- Y4As2S3 in P-6m2: DFT-LDA volume 24.0 A^3/atom
- InSc3Ga2N6 in Cm: AM05 volume 11.0 A^3/atom
- bcc Ba: PET-MAD-S 1.6 (machine-learned potential) volume 63.0 A^3/atom; vs experimental value: volume = 63.44 Å³/atom (300 K, diffraction)
- HfSSe in P3m1: MACE-MPA-0+D3(BJ) (machine-learned potential) volume 22.7 A^3/atom
- BiAsSb2S2Te4 in Cm: DFT-LDA volume 28.0 A^3/atom
- SnPb2O3 in P2_1/m: DFT-LDA volume 18.6 A^3/atom
- ordered AgBr0.5I0.5 in C2/m: PET-OMat-S (machine-learned potential) volume 27.1 A^3/atom
- Be in P6_3/mmc: r2SCAN meta-GGA volume 7.9 A^3/atom; vs experimental value: volume = 8.11 Å³/atom (diffraction)
- CsMgBr3 in P63/mmc: DFT (PBE) volume 35.0 A^3/atom
- TiHfGeSi3 in C2: MACE-MPA-0 (machine-learned potential) volume 15.6 A^3/atom
- SnZn2GeO6 in R3: DFT (PBE) volume 11.1 A^3/atom
- Ca2Cd2AsPCl2 in Pmm2: PBE+D4 volume 27.8 A^3/atom
- HgCdMg6F16 in C2/m: r2SCAN meta-GGA volume 12.0 A^3/atom
- In8N2SbPAs4 in P1: DFT (PBEsol) volume 24.8 A^3/atom
- MgY2NiCu in Cmmm: PET-OMat-S (machine-learned potential) volume 21.0 A^3/atom
- Hf5Ta3Si8 in Pmm2: PET-OMat-S (machine-learned potential) volume 17.1 A^3/atom